At the r²SCAN+D3(BJ) level, an isolated sheet of chloromagnesite (MgCl$_{2}$) (2-layer) shows a VBM depth below vacuum of 8.57 eV.
At the LDA level, Bi-I(11$\bar{2}$0) (6.8 Å thick film) shows a VBM depth below vacuum of 4.52 eV.
At the PBEsol level, α-Li$_{2}$O(111) (5.3 Å thick film) shows a VBM depth below vacuum of 3.91 eV.
According to HSE06@PBE, an isolated sheet of BiSbTe$_{3}$ (C2/m, No. 12) (2-layer) has a VBM depth below vacuum of 4.88 eV.
In the lab, GaS (P63/mmc) shows an ionisation energy of 6.5 eV (ultraviolet photoemission in ultrahigh vacuum). According to LDA, an isolated sheet of hexagonal GaS (4-layer) has a VBM depth below vacuum of 5.68 eV.
According to HSE06@PBE, the (100) surface of GaAl2As3 (Imm2) (10.2 Å film) has a VBM depth below vacuum of 5.59 eV.
At the HSE06 level, the (11-20) surface of Hg3SeTe2 (P3m1) (6.8 Å film) shows a VBM depth below vacuum of 5.46 eV.
At the PBEsol level, wolframite-type MgWO$_{4}$(010) (P2/c, No. 13) (11.5 Å thick film) shows a VBM depth below vacuum of 7.17 eV.
At the PBE level, the (110) facet of niobium phosphide NbP (I4$_{1}$md, No. 109) (14.2 Å thick film) shows a VBM depth below vacuum of 3.91 eV.
At the PBE0@PBE level, ordered Cd$_{0.25}$Zn$_{0.75}$O(010) (Cm, No. 8) (6.6 Å thick film) shows a VBM depth below vacuum of 7.78 eV.
At the r2SCAN level, GaBN$_{2}$(11$\bar{2}$0) (P3m1, No. 156) (7.2 Å thick film) shows a VBM depth below vacuum of 5.40 eV.
According to HSE06, the (11$\bar{2}$0) facet of yttrium aluminum nitride YAl$_{3}$N$_{4}$ (P3m1, No. 156) (4.9 Å thick film) has a VBM depth below vacuum of 4.95 eV.
At the PBE+D3(BJ) level, an isolated sheet of Bi$_{2}$Sb$_{4}$Se$_{2}$Te$_{7}$ (Cm, No. 8) (1 monolayer) (remark: doubtful) shows a VBM depth below vacuum of 5.08 eV.
According to LDA, an isolated sheet of rhenium silver chloride ReAg$_{2}$Cl$_{6}$ (R$\bar{3}$, No. 148) (2-layer) has a VBM depth below vacuum of 6.24 eV.
According to r2SCAN, zinc-blende Si$_{0.5}$Ge$_{0.5}$(110) (F$\bar{4}$3m, No. 216) (H-terminated 3.9 Å slab) has a VBM depth below vacuum of 5.17 eV.
Measurements on AlN (P63mc) find an ionisation energy of 9.5 eV (air-exposed epitaxial film, unchanged after sputter and anneal, synchrotron ARUPS). At the PBE level, cubic AlN(110) (F$\bar{4}$3m, No. 216) (10.8 Å thick film) shows a VBM depth below vacuum of 5.51 eV.